DFT results

Within DFT (r2SCAN), Y$_{2}$ScFe$_{6}$Os$_{3}$B$_{6}$ (C222) is found to have a volume per atom of 11.9 Å³ per atom.
Within DFT (r2SCAN), the FeRu$_{2}$B(10-14) surface (P6$_{3}$/mmc) is found to have a surface formation energy of 2.77 J/m^2.
Te$_{2}$SO$_{3}$ (P1) was studied in r2SCAN+rVV10, where its density equals 4.66 g cm⁻³, its energy relative to competing phases equals 57 meV per atom and its E$_{coh}$ per atom equals 3.62 eV/atom.
Within DFT (r2SCAN), Mg$_{2}$Ti$_{3}$O$_{8}$ (P6$_{3}$mc) is found to have a volume per atom of 10.9 Å³ per atom.
Within spin-polarised G0W0 from HSE06 (with r2SCAN+U's spin-orbit coupling added), CuCd$_{4}$O$_{5}$ (I4/m) (start: HSE06) is found to have a G0W0(HSE06) quasiparticle gap including SOC of 1.28 eV, an energy separation between spin-up and spin-down conduction band minima from one-shot GW on HSE06 with spin-orbit interaction of 0.00 eV and an offset of the lowest unoccupied d level above the conduction band edge from HSE06-based G₀W₀ including spin-orbit coupling of 2.09 eV.
Within DFT (r2SCAN), Nb$_{2}$V$_{5}$Cu$_{3}$ (P4/mmm) is found to have a largest site-resolved magnetic moment of 1.84 μ_B, a saturation magnetic polarisation J$_{s}$ of 0.00 T, a magnitude of the spin polarisation of the Fermi-level density of states of 0.00 % and a FM stabilisation energy against the most favourable competing order of -77 meV per magnetic atom.
Within PBEsol+DMFT at 600 K with a fixed double counting, paramagnetic, CoNb4SiTe4 (Ibam) (double counting: fixed, bands: pbesol, kelvin: 600) is found to have a DMFT quasiparticle mass enhancement m*/m$_{b}$ of 1.32, a linear specific-heat coefficient γ (DMFT, per f.u.) of 7.3 mJ/(mol K²) and a largest dynamically screened local magnetic moment along a single axis in the paramagnetic phase (DMFT) of 0.28 μ_B.
SrMn2P2 (P-3m1) was studied in r2SCAN+rVV10, where its calculated lowest direct bandgap equals 1.18 eV.
silica (SiO$_{2}$) (C2/m) was studied in DFT (r2SCAN), where its formation energy from the elements equals -2.73 eV/atom. As measured, SiO2 (alpha, P3121) has a formation enthalpy of -910.94 kJ/mol (298 K).
Within r2SCAN+rVV10, RuVO$_{5}$ (P4/nmm) is found to have a density of 4.37 g cm⁻³, an energy relative to competing phases of 265 meV per atom, an E$_{coh}$ per atom of 5.22 eV/atom and a DOS at the Fermi level of 0.40 per eV per atom.
Within DFT (r2SCAN), U2Ir3Ga (Pbcm) is found to have a density of 17.68 g cm⁻³, an E$_{coh}$ per atom of 6.60 eV/atom and a DOS at the Fermi level of 0.821 per eV per atom.
Within r2SCAN+U, TiTcO$_{4}$ (I-4m2) is found to have a magnetization M of 0.00 μ_B/atom.
Within r2SCAN+rVV10, boron trifluoride (BF$_{3}$) (P2$_{1}$/c) is found to have a volume per atom of 12.5 Å³ per atom. Measurements on BF3 (P-1) find a volume of 14.54 Å³/atom (diffraction).
Within r2SCAN+U, SnV$_{3}$O$_{8}$ (P1) is found to have a shear modulus of elasticity of 99 GPa and an elastic modulus (E) of 257 GPa.
ZrVGe$_{2}$ (P4/nmm) was studied in DFT (r2SCAN) (remark: the magnetic order is undecided), where its magnetization M equals 0.00 μ_B/atom.
CoPt2IrTe6 (P-3m1) was studied in r2SCAN+rVV10, where its formation energy from the elements equals -0.33 eV/atom.